Simulation summary

[LAK] boron nitride (BN), 2D form: in-plane ⟨Y2D⟩ = 293.5 N/m
[r2SCAN] ordered Hf0.375Zr0.625N (space group P-6m2), +0.75% uniaxial strain along [0001]: near-Fermi-level density of states (DOS, window half-width ≈ 0.4 eV) = 0.253 states/eV per atom, E(ε) − E(0) = 1.006 meV atom⁻¹, axial stress under uniaxial loading (tensile positive) = 3.818 GPa
[PBE+D4] wurtzite magnesium selenide (space group P63mc) (remark: doubtful: it includes the strain energy of another functional's geometry): enthalpy of formation = -1.27 eV atom⁻¹; vs lab value: MgSe (NaCl type (B1), Fm-3m): formation enthalpy = -272 kJ/mol (298 K)
[PBEsol] CdS (space group P3m1): V/N = 24.8 Å³/atom; vs lab value: CdS (F-43m): volume = 24.81 Å³/atom (diffraction)
[PBEsol] Cd2CrO4 (space group I4/mmm): near-Fermi-level density of states (DOS, window half-width ≈ 0.2 eV) = 0.324 states/eV per atom, spin polarization near EF = 84.24 %, max. atomic spin moment ms = 1.478 μ_B
[PBE] rock-salt ZnO (space group Fm-3m) (remark: without LO-TO splitting): highest-frequency Γ mode without LO–TO splitting = 210 cm⁻¹; vs lab value: ZnO (P63mc): highest zone-centre phonon = 551.7 cm⁻¹ (single crystal, 10 K, inelastic neutron scattering)
[PBEsol] AsGaIn2P2 (space group P3m1), +3% biaxial strain in the (10-10) plane: V/N = 25.5 Å³/atom
[SevenNet-0 (machine-learned potential)] Cu3GaIn2Se6 (space group P-4m2), +0.5% biaxial strain in the (001) plane: E(ε) − E(0) = 0.203 meV atom⁻¹, average in-plane stress (tensile positive) = 0.268 GPa
[r2SCAN] cadmium metastannate (CdSnO3) (space group C2/m), -3% biaxial strain in the (001) plane: V/N = 12.8 Å³/atom
[PBEsol] MoO4Ta (space group I41md): computed band gap = 0.00 eV
[PBE+D4] ordered InSe0.75S0.25 (space group P3m1): average electron effective mass = 0.08 m_e
[PBEsol] C11b tungsten disilicide, +2% uniaxial strain along [001]: mean ε_trans = -0.345 %